Computed values

Rh-Co-Bi compound Rh<sub>2</sub>CoBi in I4/mmm, spins up-up-down by SCAN+rVV10 → total magnetic moment per atom 0.18 μB per atom
V-Mn-Fe-Mg compound VMnFeMg in F-43m by PBEsol+SOC (remark: doubtful) → total magnetic moment per atom 0.80 μB per atom
iron triiodide in P-31m by LDA → total magnetic moment per atom 0.81 μB per atom
YMnC (yttrium manganese carbide) in P4<sub>2</sub>/mmc by r2SCAN (remark: not the ground state) → total magnetic moment per atom 0.97 μB per atom
WCoNi<sub>2</sub>Ge<sub>2</sub> (tungsten cobalt nickel germanide) in P4mm by HSE06 → total magnetic moment per atom 0.49 μB per atom
Ir-Ni compound IrNi<sub>5</sub> in P-62m, +1.5% biaxial strain in the (0001) plane, other dimensions held by HSE06 → total magnetic moment per atom 0.80 μB per atom
AgCr<sub>4</sub>MnSe<sub>8</sub> (silver chromium manganese selenide) in F-43m by HSE06 → total magnetic moment per atom 1.14 μB per atom
Rh2CoGe in I4/mmm by MVS → total magnetic moment per atom 0.66 μB per atom
Y<sub>2</sub>CoNi<sub>4</sub>Si<sub>3</sub> (yttrium cobalt nickel silicide) in P-4m2, at 6 GPa by r2SCAN → total magnetic moment per atom 0.24 μB per atom
Mn<sub>2</sub>IrCo<sub>2</sub>PtAl<sub>2</sub> in Imma by PBEsol → total magnetic moment per atom 1.14 μB per atom
Fe-Co compound Fe<sub>6</sub>Co in R-3m, at 4.5 GPa by BEEF-vdW → total magnetic moment per atom 2.27 μB per atom
Fe2Pt in P-3m1, at 20 GPa by optB86b-vdW → total magnetic moment per atom 1.94 μB per atom
FeGe<sub>2</sub>F<sub>6</sub> in P-1, -1% biaxial strain in the (001) plane by rev-vdW-DF2 → total magnetic moment per atom 0.44 μB per atom
HfFe<sub>4</sub>Zn<sub>2</sub>Ge (hafnium iron zinc germanide) in P4/mmm by vdW-DF2 (remark: doubtful: it relaxed to a cell whose proportions differ from the given one's by over 8%) → total magnetic moment per atom 0.43 μB per atom
CeCoSi (cerium cobalt silicide) in P4/nmm, +1.5% uniaxial strain along [001], other dimensions held by PBEsol → total magnetic moment per atom 0.40 μB per atom
Fe<sub>3</sub>AlB<sub>4</sub> (iron aluminum boride) in Pmmm by OFR2 → total magnetic moment per atom 0.46 μB per atom
Fe5Ga3 in Cmmm by rMS-RPBEl → total magnetic moment per atom 1.27 μB per atom
Sc-Rh-Co-Hg compound Sc<sub>4</sub>RhCo<sub>2</sub>Hg in R-3m, +2.4% biaxial strain in the (0001) plane by r2SCAN → total magnetic moment per atom 0.28 μB per atom
Fe-Co-Ni compound Fe<sub>3</sub>Co<sub>4</sub>Ni<sub>5</sub> in Pmm2 by PBEsol → total magnetic moment per atom 1.44 μB per atom
Mn-Co-Pt-Ir compound Mn<sub>3</sub>Co<sub>2</sub>PtIr<sub>2</sub> in Fmm2, on the lattice of Mn3Co2PtNi2 by PBEsol → total magnetic moment per atom 0.00 μB per atom
TiVCr<sub>2</sub>N<sub>4</sub> (titanium vanadium chromium nitride) in Pmm2, at 3 GPa by r2SCAN (remark: doubtful) → total magnetic moment per atom 0.39 μB per atom
UAsS in I4/mmm by PBEsol → total magnetic moment per atom 0.71 μB per atom; vs experiment: UAsS (P4/nmm): saturation moment per atom = 0.39 μB (4.2 K, spontaneous moment from easy-axis magnetisation)
Fe-Pt-In compound FePt<sub>6</sub>In in P4/mmm by BEEF-vdW → total magnetic moment per atom 0.60 μB per atom
BaSrFe2O6 in P4/mmm, spins 120° spiral by PBEsol (remark: doubtful) → total magnetic moment per atom 0.00 μB per atom